Computed values

* SnC3O8 (Cmmm): GGA-PBEsol volume 9 Å³/atom
* Au (C2/m): PET-OMAD-S (machine-learned potential) (remark: doubtful) volume 17 Å³/atom [measured: Au (Fm-3m): volume 16.96 Å³/atom (diffraction)]
* In5P2As3 (R3m), (11-20) plane strained biaxially by +0.75%: PET-OMAD-S (machine-learned potential) volume 27 Å³/atom
* CoMoGe2 (P2_1), uniaxially strained by -1% along [010]: GGA-PBEsol volume 14 Å³/atom
* cubic PbTiO3 (Pm-3m), external pressure of 7.5 GPa: GGA-PBEsol volume 12 Å³/atom [measured: PbTiO3 (P4mm) at ambient pressure: volume 12.62 Å³/atom (298 K, diffraction)]
* HfNb2TiO8 (Pmm2): GGA-PBEsol volume 10 Å³/atom
* GeSi2O6 (C222), +2% biaxial strain in the (100) plane: PET-OMat-S (machine-learned potential) volume 15 Å³/atom
* hcp Al: vdW-DF-C09 volume 17 Å³/atom [measured: Al (Fm-3m): volume 16.60 Å³/atom (diffraction)]